| Formula | Symmetry | System | experiment | Theory | Remark | Result |
|---|---|---|---|---|---|---|
| SrWO3 | Pm-3m | - | - | optB88-vdW | doubtful: it includes the strain energy of another functional's geometry | formation energy from the elements -2.8 eV/atom |
| CoPd2PtTe6 | No. 148 | P = 1.5 GPa | - | HSE06 hybrid DFT | - | atomic volume 22 Å³ per atom |
| O2Sn | No. 122 | - | O2Sn (P42/mnm): shear modulus 101 GPa (single crystal, Voigt-Reuss-Hill average of ultrasonic elastic constants), Young's modulus 230 GPa (typical, dense ceramic) | DFT (PBEsol) | - | Voigt–Reuss–Hill shear modulus 5.74 GPa; aggregate Young's modulus Y (VRH) 15.05 GPa; C11 34.20 GPa; C12 1.65 GPa; C13 10.64 GPa |
| Cu2O | Pn-3m | +4.5% shear strain between [110] and [001] | unstrained Cu2O (Pn-3m): electron mass 0.96 m_e | PBEsol+D3 | - | electron effective mass 0.93 m_e |
| CSi5Sn2 | No. 82 | (001)-plane biaxial strain: +1.2% | - | DFT (PBEsol) | - | strain-induced change in total energy 2.410 meV atom⁻¹; mean in-plane stress σ∥ (positive = tensile) 1.632 GPa |
| CdMg4Se8Zn3 | No. 5 | - | - | TM | - | electron effective mass 0.17 m_e |
| Al3NbRu4 | No. 123 | - | - | LAK | - | formation energy from the elements -0.8 eV/atom |
| Ba5N6Y | No. 12 | - | - | MACE-MPA-0 (machine-learned potential) | - | atomic volume 22 Å³ per atom |
| Br3C2N | No. 36 | P = 3 GPa | - | r2SCAN+D3(BJ) | - | atomic volume 20 Å³ per atom |
| CCrHfN | No. 14 | - | - | AM05 | doubtful: it includes the strain energy of another functional's geometry | total energy with respect to the I-4m2-ordered phase 2.915 meV atom⁻¹ |
| AsF5Fr2O | No. 107 | under uniaxial strain of -0.8% in the [110] direction | - | DFT (PBEsol) | - | electron effective mass 0.75 m_e |
| GeInRh2Y | No. 129 | - | - | HSE06 hybrid DFT | - | density of states within about 0.2 eV of the Fermi energy 0.416 states/eV per atom |
| GdGaO3 | Pm-3m | - | - | MACE-MPA-0 (machine-learned potential) | - | isotropic aggregate VP 6.155 km s⁻¹; polycrystalline shear wave velocity 3.308 km s⁻¹; Debye temperature from elastic wave velocities 487.6 K |
| Mg4O9Ta2 | No. 143 | - | - | DFT (PBEsol) | - | density of states within about 0.4 eV of the Fermi energy 0.385 states/eV per atom; relative energy taking the P-3c1 atomic ordering with 50% unlike-species pairs as zero 293.0 meV atom⁻¹ |
| Mn3Ta5 | No. 123 | - | - | vdW-DF3-opt1 | - | atomic volume 15 Å³ per atom |
| SnSiO4 | Cc | +3% shear strain between [001] and [010] | - | DFT (PBEsol) | - | strain-induced change in total energy 0.293 meV atom⁻¹; shear component of the stress tensor 0.205 GPa |
| SiTe2 | P21/c | - | SiTe2 (CdI2 type, P-3m1): density 4.39 g/cm³ (pycnometry) | r2SCAN+D3(BJ) | - | lattice constant a 6.741 angstrom; unit cell dimension b 9.160 angstrom; unit cell dimension c 6.629 angstrom; ρ 4.657 g/cm^3; mean nearest-neighbour (NN) spacing 2.515 angstrom; ∠(a, c) of the conventional cell 99.25 degrees |
| BaLaNiO6Sb | No. 8 | - | - | HSE06 hybrid DFT | - | lattice constant a 9.828 angstrom; unit cell dimension b 5.685 angstrom; unit cell dimension c 5.718 angstrom; ρ 7.051 g/cm^3; mean nearest-neighbour (NN) spacing 2.099 angstrom; ∠(a, c) of the conventional cell 125.4 degrees |
| Cd4Cs2KP4Rb | No. 12 | (010)-plane biaxial strain: -2% | - | DFT (PBEsol) | - | hole eff. mass (directional harmonic avg.) 0.082 m_e; strain-induced change in total energy 5.457 meV atom⁻¹; mean in-plane stress σ∥ (positive = tensile) -1.378 GPa |
| SrMoSe3 | Pm-3m | - | - | PET-MAD-S 1.6 (machine-learned potential) | - | Voigt–Reuss–Hill shear modulus 20.14 GPa; aggregate Young's modulus Y (VRH) 54.93 GPa; C11 88.12 GPa; C12 56.70 GPa; C44 23.78 GPa; ν (Hill average) 0.364 |
| Al4CuGe2Lu | No. 166 | - | - | DFT (PBEsol) | - | bulk modulus K 89 GPa |
| NbPtSnTe6 | No. 146 | +2% biaxial strain in (0001), no Poisson relaxation | - | optB88-vdW | - | density of states within about 0.2 eV of the Fermi energy 0.471 states/eV per atom |
| Bi2InS4 | No. 55 | - | - | DFT (PBEsol) | - | density of states within about 0.4 eV of the Fermi energy 0.392 states/eV per atom |
| Br6Li2Pd | No. 148 | - | - | DFT-LDA | - | bulk modulus K 23 GPa |